DFT results

crystal  space group  system  method  remark  result  measured
Zn<sub>2</sub>SeTe  Pmn2<sub>1</sub>, no. 31  -  Stillinger-Weber (force field)  -  shear modulus (Hill average) 32.16 GPa; Young's modulus (Hill average) 84.62 GPa; Poisson's ratio (Hill average) 0.316; longitudinal speed of sound in a polycrystal 4.669 km/s; transverse speed of sound in a polycrystal 2.424 km/s; elastic Debye temperature 274.1 K  -
La<sub>2</sub>BiAlO<sub>6</sub>  R-3, no. 148  -  SevenNet-l3i5 (machine-learned potential)  -  shear modulus (Hill average) 41.61 GPa; Young's modulus (Hill average) 111.0 GPa; elastic constant C11 222.4 GPa; elastic constant C12 110.3 GPa; elastic constant C13 51.26 GPa; elastic constant C33 163.3 GPa  -
Ge<sub>9</sub>Si  R3m, no. 160  -  Tersoff (force field)  -  shear modulus (Hill average) 57.81 GPa; Young's modulus (Hill average) 139.0 GPa; elastic constant C11 160.6 GPa; elastic constant C12 40.03 GPa; elastic constant C13 32.91 GPa; elastic constant C33 167.3 GPa  -
YScInN<sub>3</sub>  P3m1, no. 156  -  PET-OMat-S (machine-learned potential)  -  shear modulus (Hill average) 91.88 GPa; Young's modulus (Hill average) 231.9 GPa; elastic constant C11 316.1 GPa; elastic constant C12 99.18 GPa; elastic constant C13 80.98 GPa; elastic constant C33 306.1 GPa  -
2H-Ag  -  -  PET-OMat-S (machine-learned potential)  -  shear modulus (Hill average) 24.48 GPa; Young's modulus (Hill average) 67.15 GPa; elastic constant C11 118.8 GPa; elastic constant C12 74.16 GPa; elastic constant C13 64.63 GPa; elastic constant C33 138.6 GPa  Ag (Fm-3m): shear modulus 29 GPa (polycrystal, cast block, average over directions, torsion); Ag (fcc, Fm-3m): Young's modulus 76 GPa (293 K)
LiSr<sub>2</sub>CBr  P4/mmm, no. 123  -  PET-OMAD-S (machine-learned potential)  -  shear modulus (Hill average) 26.01 GPa; Young's modulus (Hill average) 60.93 GPa  -
Ge<sub>3</sub>Sn  P-4m2, no. 115  -  PET-OMAD-S (machine-learned potential)  -  shear modulus (Hill average) 28.57 GPa; Young's modulus (Hill average) 73.06 GPa; elastic constant C11 97.63 GPa; elastic constant C12 25.32 GPa; elastic constant C13 41.83 GPa; elastic constant C33 81.63 GPa  -
AlP  F-43m, no. 216  on the lattice of AlAs  optB86b-vdW  -  shear modulus (Hill average) 43.52 GPa; Young's modulus (Hill average) 101.0 GPa; elastic constant C11 92.83 GPa; elastic constant C12 27.83 GPa; elastic constant C44 52.92 GPa  -
NaCl-type SnSb  -  -  PET-OMat-S (machine-learned potential)  -  shear modulus (Hill average) 25.24 GPa; Young's modulus (Hill average) 64.48 GPa; elastic constant C11 124.3 GPa; elastic constant C12 10.32 GPa; elastic constant C44 13.57 GPa; Poisson's ratio (Hill average) 0.278  -
zinc-blende SiGe  F-43m  -  GFN1-xTB (tight binding)  -  shear modulus (Hill average) 39.16 GPa; Young's modulus (Hill average) 100.3 GPa; energy relative to the R3 structure 1.12 meV/atom  -
LiCaCu<sub>4</sub>  Cmmm, no. 65  -  MACE-MPA-0 (machine-learned potential)  -  shear modulus (Hill average) 28.42 GPa; Young's modulus (Hill average) 72.68 GPa; Poisson's ratio (Hill average) 0.279; longitudinal speed of sound in a polycrystal 4.232 km/s; transverse speed of sound in a polycrystal 2.344 km/s; elastic Debye temperature 307.8 K  -
SnSSe  P-3m1, no. 164  on the lattice of ZrSSe  PBE+D3(BJ)  -  shear modulus (Hill average) 24.41 GPa; Young's modulus (Hill average) 61.86 GPa; elastic constant C11 131.1 GPa; elastic constant C12 38.78 GPa; elastic constant C13 20.47 GPa  -
elpasolite Cs<sub>2</sub>LiLaCl<sub>6</sub>  -  -  RPBE  -  shear modulus (Hill average) 8.26 GPa; Young's modulus (Hill average) 21.60 GPa; elastic constant C11 26.86 GPa; elastic constant C12 14.62 GPa; elastic constant C44 10.10 GPa  -
TaNbCN  P3m1, no. 156  -  PET-MAD-S 1.6 (machine-learned potential)  -  shear modulus (Hill average) 62.72 GPa; Young's modulus (Hill average) 171.9 GPa; elastic constant C11 288.8 GPa; elastic constant C12 177.6 GPa; elastic constant C13 180.3 GPa; elastic constant C33 350.8 GPa  -
Mg<sub>2</sub>Co<sub>3</sub>O<sub>5</sub>  Imm2, no. 44  -  MACE-MPA-0 (machine-learned potential)  -  shear modulus (Hill average) 52.44 GPa; Young's modulus (Hill average) 139.8 GPa; Poisson's ratio (Hill average) 0.333; longitudinal speed of sound in a polycrystal 7.115 km/s; transverse speed of sound in a polycrystal 3.557 km/s; elastic Debye temperature 515.5 K  -
RuNbO<sub>4</sub>  Cmmm, no. 65  -  MACE-MPA-0 (machine-learned potential)  -  shear modulus (Hill average) 58.81 GPa; Young's modulus (Hill average) 160.9 GPa  -
wurtzite ZnO  P63mc  -  SevenNet-l3i5+D3(BJ) (machine-learned potential)  -  shear modulus (Hill average) 37.18 GPa; Young's modulus (Hill average) 102.3 GPa; elastic constant C11 191.0 GPa; elastic constant C12 121.2 GPa; elastic constant C13 104.1 GPa; elastic constant C33 199.3 GPa  shear modulus 45 GPa (wurtzite), Young's modulus 125 GPa (ceramic, approximate, extrapolated to zero porosity, ultrasonic velocity), C11 206 GPa (wurtzite, 298 K), C12 117.7 GPa (wurtzite, 298 K), C13 105.1 GPa (single crystal, 300 K), C33 218 GPa (zincite, single crystal, 298 K)
InGaAlP<sub>3</sub>  P3m1, no. 156  on the lattice of InGaAlAs3  PET-MAD-S 1.6 (machine-learned potential)  -  shear modulus (Hill average) 38.12 GPa; Young's modulus (Hill average) 90.26 GPa; elastic constant C11 102.5 GPa; elastic constant C12 23.21 GPa; elastic constant C13 15.31 GPa; elastic constant C33 115.6 GPa  -
Sc3Mn3Sn2  P-6m2  -  MACE-MPA-0 (machine-learned potential)  -  shear modulus (Hill average) 22.43 GPa; Young's modulus (Hill average) 58.20 GPa; elastic constant C11 81.70 GPa; elastic constant C12 44.10 GPa; elastic constant C13 22.79 GPa; elastic constant C33 89.32 GPa  -
PbSnS<sub>2</sub>  R-3m, no. 166  -  GGA-PBE  -  shear modulus (Hill average) 30.95 GPa; Young's modulus (Hill average) 77.67 GPa; elastic constant C11 91.79 GPa; elastic constant C12 27.31 GPa; elastic constant C13 39.26 GPa; elastic constant C33 79.89 GPa  -
ZnAl2O4 spinel  Fd-3m  -  GGA-PBE  -  shear modulus (Hill average) 99.38 GPa; Young's modulus (Hill average) 253.6 GPa; elastic constant C11 273.4 GPa; elastic constant C12 146.1 GPa; elastic constant C44 134.0 GPa  shear modulus 95.1 GPa (gahnite, Voigt-Reuss-Hill average, Brillouin scattering), Young's modulus 242 GPa (spinel, ceramic, fully dense), C11 295 GPa (spinel, single crystal, 298 K, Brillouin scattering), C12 163 GPa (spinel, single crystal, 298 K, Brillouin scattering), C44 139 GPa (spinel, single crystal, 298 K, Brillouin scattering)
Cr<sub>2</sub>Tl  I4/mmm, no. 139  -  SevenNet-0 (machine-learned potential)  -  shear modulus (Hill average) 22.64 GPa; Young's modulus (Hill average) 63.66 GPa; elastic constant C11 189.8 GPa; elastic constant C12 128.5 GPa; elastic constant C13 85.75 GPa; elastic constant C33 109.9 GPa  -
RuNiSi<sub>2</sub>  P2<sub>1</sub>, no. 4  -  GGA-PBEsol  doubtful  shear modulus (Hill average) 106.1 GPa; Young's modulus (Hill average) 276.3 GPa; Poisson's ratio (Hill average) 0.302; longitudinal speed of sound in a polycrystal 7.063 km/s; transverse speed of sound in a polycrystal 3.763 km/s; elastic Debye temperature 547.3 K  -
MnPdNi<sub>6</sub>  P4/mmm, no. 123  -  PET-OMat-S (machine-learned potential)  -  shear modulus (Hill average) 82.07 GPa; Young's modulus (Hill average) 213.4 GPa; elastic constant C11 240.6 GPa; elastic constant C12 152.1 GPa; elastic constant C13 142.6 GPa; elastic constant C33 244.7 GPa  -
hexagonal diamond Si  P6<sub>3</sub>/mmc, no. 194  -  r²SCAN+rVV10  -  shear modulus (Hill average) 67.94 GPa; Young's modulus (Hill average) 165.9 GPa; energy relative to the diamond structure 12.96 meV/atom; Poisson's ratio (Hill average) 0.221; Vickers hardness (empirical estimate) 10.26 GPa  Si (Fd-3m): Young's modulus 169 GPa (single crystal, bulk crystal), Vickers hardness 12 GPa; Si (cubic, Fd-3m): Poisson's ratio 0.28; Si (diamond cubic, Fd-3m): shear modulus 63.7 GPa (300 K, square root of c44(c11-c12)/2 from single-crystal constants)
Zn<sub>2</sub>Hg<sub>2</sub>SeTe<sub>3</sub>  Cm, no. 8  -  Stillinger-Weber (force field)  -  shear modulus (Hill average) 17.91 GPa; Young's modulus (Hill average) 48.17 GPa; Poisson's ratio (Hill average) 0.345; longitudinal speed of sound in a polycrystal 3.276 km/s; transverse speed of sound in a polycrystal 1.594 km/s; elastic Debye temperature 173.0 K  -
TiSiC2  Pm  -  PET-OMat-S (machine-learned potential)  -  shear modulus (Hill average) 65.59 GPa; Young's modulus (Hill average) 175.0 GPa; Poisson's ratio (Hill average) 0.334; longitudinal speed of sound in a polycrystal 8.681 km/s; transverse speed of sound in a polycrystal 4.334 km/s; elastic Debye temperature 634.4 K  -
Al<sub>2</sub>AsSb  R3m, no. 160  -  PET-MAD-S 1.6 (machine-learned potential)  -  shear modulus (Hill average) 32.96 GPa; Young's modulus (Hill average) 83.14 GPa; elastic constant C11 105.4 GPa; elastic constant C12 36.33 GPa; elastic constant C13 29.87 GPa; elastic constant C33 119.9 GPa  -
W2MoN3  Amm2  -  MACE-MPA-0 (machine-learned potential)  -  shear modulus (Hill average) 213.0 GPa; Young's modulus (Hill average) 552.8 GPa  -
β-HgS  -  on the lattice of CdS  Stillinger-Weber (force field)  -  shear modulus (Hill average) 24.27 GPa; Young's modulus (Hill average) 65.37 GPa; elastic constant C11 95.42 GPa; elastic constant C12 59.08 GPa; elastic constant C44 29.45 GPa; Poisson's ratio (Hill average) 0.347  unstrained HgS (cubic, F-43m): C44 26.4 GPa; unstrained HgS (β, F-43m): C11 81.3 GPa (300 K), C12 62.2 GPa (300 K)
Ca2SO  P4/mmm  -  SevenNet-0 (machine-learned potential)  -  shear modulus (Hill average) 45.21 GPa; Young's modulus (Hill average) 110.8 GPa; elastic constant C11 129.7 GPa; elastic constant C12 44.74 GPa; elastic constant C13 30.06 GPa; elastic constant C33 136.4 GPa  -
rock-salt PbTe  Fm-3m  -  rVV10  -  shear modulus (Hill average) 24.10 GPa; Young's modulus (Hill average) 60.32 GPa; Poisson's ratio (Hill average) 0.251  shear modulus 21.1 GPa (rock salt, ultrasonic sound velocity), Young's modulus 58 GPa, Poisson's ratio 0.26